VLiCs2S4 in Fddd, No. 70, -1.2% uniaxial strain along [010]
functional: DFT-PBEsol
calculated energy band gap: 1.56 eV

In2BAs3 in P3m1, No. 156
functional: DFT-PBEsol
cell volume per atom: 23.2 Å³ per atom

HfGe2WO8 in Cmm2
functional: MACE-MPA-0 (machine-learned potential)
G_H: 96.86 GPa
Young's modulus (Voigt–Reuss–Hill average): 247.5 GPa

In2PdSi2 in P-3m1, No. 164
functional: PET-OMAD-S (machine-learned potential)
G_H: 14.90 GPa
Young's modulus (Voigt–Reuss–Hill average): 41.67 GPa
elastic constant C11: 88.57 GPa
elastic constant C12: 47.37 GPa
elastic constant C13: 62.84 GPa
elastic constant C33: 99.93 GPa

TiZr2HfO8 in Pm, No. 6, +2.4% uniaxial strain along [100]
functional: DFT-PBE
effective mass of electrons: 1.23 m_e

BiSbN2Cl2 in Cmmm, No. 65
functional: rSCAN
remark: doubtful
DOS near E_F (about ±0.2 eV): 0.244 states/eV per atom

BaLi4N2 in I41/amd, No. 141
functional: PET-OMat-S (machine-learned potential)
cell volume per atom: 15.2 Å³ per atom

KNi2Se2 in I4/mmm
functional: LAK
calculated energy band gap: 0.00 eV
expt.: band gap = 0 eV (metallic, no gap)

HfRuTiN3 in P3m1
functional: DFT-PBEsol
remark: doubtful: it includes the strain energy of another functional's geometry
formation enthalpy: -1.14 eV per atom

Ti2Nb5 in C2/m
functional: MACE-MPA-0 (machine-learned potential)
K_0: 137 GPa

Sn2ZnMgO6 in R3, No. 146
functional: DFT-PBE
effective mass of electrons: 0.23 m_e

CdAu2Pt4Li in Pmmm, No. 47, +2.4% biaxial strain in the (001) plane
functional: DFT (LDA)
remark: doubtful
strain energy: 10.56 meV/atom

demicheleite-(Br) (BiSBr) in Pnma, No. 62, +3.6% uniaxial strain along [010]
functional: PBE+D3(BJ)
strain energy: 4.600 meV/atom
uniaxial normal stress (compression negative): 1.506 GPa

SnCu2S3 in Cc, No. 9
functional: DFT-HSE06
remark: doubtful: the step to a band edge, which was taken from another method's bands, may not hold here
calculated energy band gap: 0.53 eV

Sn2Au2AgIn in Immm, No. 71
functional: DFT (LDA)
remark: doubtful: it includes the strain energy of another functional's geometry
formation enthalpy: -0.13 eV per atom

ScB4N5 in R3m
functional: DFT-PBEsol
effective mass of electrons: 2.70 m_e